Computed values

We ran DFT-PBEsol on Zn4CuGaAs in P4/mmm and found that its E_form is 0.04 eV atom⁻¹.

We ran DFT-PBEsol on ZrHfCN in P4/mmm and found that its bulk modulus is 263 GPa.

We ran DFT-HSE06 on PdNi8 in I4/mmm (remark: doubtful: the cell isn't fully relaxed) and found that its net magnetization is 0.84 Bohr magnetons per atom.

We ran TASK on rhombohedral aluminium carbide and found that its calculated direct band gap is 2.705 eV.

When CaBa2Se3 in P-3m1 is calculated with DFT-PBEsol, the hole effective mass (harmonic mean over directions) is 0.458 m_e, the arithmetic mean of the Voigt and Reuss shear moduli is 24.77 GPa, the VRH Young's modulus is 62.45 GPa, the stiffness matrix element C11 is 72.38 GPa and the stiffness matrix element C12 is 24.69 GPa.

When Sn3AuNi4 in P4/mmm (cell parameters taken from Ni4AuGa3) is calculated with HSE12s+SOC, the calculated electronic band gap is 0.00 eV.

We ran r2SCAN+D3(BJ)-ATM on Ba2Au2Zn in Immm (on the lattice of Ba2Rh2Zn) and found that its near-Fermi-level density of states (DOS, window half-width ≈ 0.2 eV) is 0.498 states/eV per atom.

We ran DFT-PBEsol on Rb2TeS2 in Cmc21 ((001) biaxial strain, ε = +1%) (remark: doubtful) and found that its average electronic part of the relative permittivity is 6.599 and its direction-averaged n(0) is 2.569.

We ran DFT-PBEsol on In3PBi2 in P3m1 (remark: doubtful; metallic, and in good metals electrons carry most of the heat; the lattice part leaves out scattering by electrons, so may be too high) and found that its lattice thermal conductivity (κxx + κyy + κzz)/3 at room temperature is 1.564 W m⁻¹ K⁻¹, its basal-plane (⊥ c) lattice thermal conductivity at room temperature is 1.688 W m⁻¹ K⁻¹, its κph ∥ c at room temperature is 1.317 W m⁻¹ K⁻¹ and its average κL at room temperature (isotopically pure) is 1.565 W m⁻¹ K⁻¹.

When In3AsSb2 in P63mc is calculated with vdW-DF3-opt1 (remark: doubtful: it includes the strain energy of another functional's geometry), the E_form is -0.08 eV atom⁻¹.

We ran DFT-r2SCAN on MgCaBaTe3 in Cmcm and found that its maximum distance from Ba to its first-shell neighbors is 3.592 Å.

We ran DFT (LDA) on β-rubidium silanide and found that its hole effective mass (harmonic mean over directions) is 1.875 m_e, its arithmetic mean of the Voigt and Reuss shear moduli is 8.91 GPa, its VRH Young's modulus is 22.68 GPa, its Poisson's ratio from the Hill-averaged bulk and shear moduli is 0.273, its longitudinal acoustic velocity (polycrystalline average) is 3.418 km s⁻¹ and its polycrystalline transverse sound velocity is 1.911 km s⁻¹.

When ordered CdS0.25Te0.75 in I-42m is calculated with DFT-PBEsol, the E_form is -0.43 eV atom⁻¹.

When Sr3Na3AsSb2 in P-62m is calculated with DFT-PBEsol, the lowest zone-center optical phonon frequency (negative if imaginary) is 83.87 1/cm.

We ran DFT-r2SCAN on WHfSi in Ima2 and found that its electrical resistivity at 300 K is 44.5 μΩ·cm.

We ran PET-OMAD-S (machine-learned potential) on ordered AgZnInTe1.5Se1.5 in P1 and found that its arithmetic mean of the Voigt and Reuss shear moduli is 16.78 GPa, its VRH Young's modulus is 45.14 GPa, its largest normal-mode wavenumber at the simulation cell's Brillouin-zone center is 214.0 1/cm, its mixing energy relative to AgZnInTe3 and AgZnInSe3 in the Cm structure is 8.900 meV per atom, its Poisson's ratio from the Hill-averaged bulk and shear moduli is 0.345 and its longitudinal acoustic velocity (polycrystalline average) is 3.485 km s⁻¹.

We ran PBEsol+SOC on Pt3Co in C2/m (under biaxial strain of +3.6% in the (001) plane, other dimensions fixed) and found that its near-Fermi-level density of states (DOS, window half-width ≈ 0.2 eV) is 1.328 states/eV per atom, its maximum local spin moment is 2.067 μB and its magnitude of the largest atomic orbital magnetic moment is 0.081 μB. Experiment gives unstrained Pt3Co (Pm-3m) an ordered moment of 1.64 μB (for Co, polarized neutron diffraction).

We ran HISS+SOC on ordered BaS0.75Se0.25 in Pm-3m and found that its calculated direct band gap is 3.226 eV.

When InGaAlSb3 in Cm is calculated with DFT (LDA), the electron effective mass m* is 0.02 m_e.

We ran DFT-PBEsol on GaZr4O2S in P-6m2 and found that its lowest zone-center optical phonon frequency (negative if imaginary) is 82.86 1/cm.

We ran HSE12s on ScZrRuCu in Imm2 and found that its calculated electronic band gap is 0.00 eV.

We ran PET-OMAD-S (machine-learned potential) on Ru4ZrMg in F-43m ((001) biaxial strain, ε = +2%) and found that its energy relative to the unstrained structure is 3.128 meV per atom and its mean in-plane stress σ∥ (positive = tensile) is 3.111 GPa.

We ran DFT-r2SCAN on IrCrTa2 in P4/mmm (remark: without LO-TO splitting) and found that its highest Γ-point phonon frequency is 283 1/cm.

We ran r2SCAN+SOC on ordered AgIn2.5Al0.5 in I4/mmm and found that its E_form is 0.11 eV atom⁻¹.